[PBEsol] ordered AgCl₀.₅Br₀.₅ (P3m1, trigonal) (remark: without LO-TO splitting): highest Γ-point phonon frequency = 190 cm^-1
[PBEsol] B2 RuAl (Pm-3m), -0.8% uniaxial strain along [001] (remark: without LO-TO splitting): highest Γ-point phonon frequency = 326 cm^-1
[PBE+D3(BJ)] 2H-stannic sulfide (P-3m1, trigonal) (remark: without LO-TO splitting): highest Γ-point phonon frequency = 335 cm^-1; vs experimental value: highest zone-centre phonon 339 cm⁻¹ (single crystal, room-temperature far-infrared reflectivity)
[SevenNet-0 (machine-learned potential)] InAlO3 (Pm-3m) (remark: without LO-TO splitting): highest Γ-point phonon frequency = 732 cm^-1
[MACE-MPA-0+D3(BJ) (machine-learned potential)] ZrSe₂ (zirconium(IV) selenide) (P-3m1, trigonal), uniaxial strain ε = -2% along [1-100] (remark: without LO-TO splitting): highest Γ-point phonon frequency = 231 cm^-1
[rev-vdW-DF2] Mg1 S2 Sn1 (P4mm, tetragonal) (remark: without LO-TO splitting): highest Γ-point phonon frequency = 366 cm^-1
[PBE] ZrO₂ (zirconium(IV) oxide) (Fm-3m, cubic), using the CeO₂ cell parameters (remark: without LO-TO splitting): highest Γ-point phonon frequency = 402 cm^-1; vs experimental value: unstrained ZrO2 (monoclinic, P21/c): highest zone-centre phonon 757 cm⁻¹ (highest Raman-active mode, Raman spectroscopy)
[PBEsol] RuWNiAl (F-43m) (remark: without LO-TO splitting): highest Γ-point phonon frequency = 355 cm^-1
[r2SCAN] α-trimagnesium diantimonide, biaxial ε_∥ = +0.5%, (11-20) plane (remark: without LO-TO splitting): highest Γ-point phonon frequency = 250 cm^-1
[SevenNet-0 (machine-learned potential)] Al1 In1 S3 (R-3, rhombohedral) (remark: without LO-TO splitting): highest Γ-point phonon frequency = 341 cm^-1
[GFN1-xTB (tight binding)] rock-salt copper monochloride (remark: without LO-TO splitting): highest Γ-point phonon frequency = 161 cm^-1; vs experimental value: CuCl (F-43m): highest zone-centre phonon 173 cm⁻¹ (single crystal, 80 K, Raman)
[PET-MAD-S 1.6 (machine-learned potential)] LuNbN2F2 (P-4m2) (remark: without LO-TO splitting): highest Γ-point phonon frequency = 597 cm^-1
[PET-MAD-S 1.6 (machine-learned potential)] Cl1 N1 Pd2 (P4₂, tetragonal) (remark: without LO-TO splitting): highest Γ-point phonon frequency = 795 cm^-1
[PBE] K1 La1 O6 Sn2 (P4/mmm, tetragonal) (remark: without LO-TO splitting): highest Γ-point phonon frequency = 704 cm^-1
[PBEsol] Al1 Ga1 In1 P3 (P3m1, trigonal), under biaxial strain of +3% in the (0001) plane, other dimensions fixed (remark: without LO-TO splitting): highest Γ-point phonon frequency = 411 cm^-1
[PBE] O4 Ru1 Ta1 (Cmmm, orthorhombic) (remark: without LO-TO splitting): highest Γ-point phonon frequency = 699 cm^-1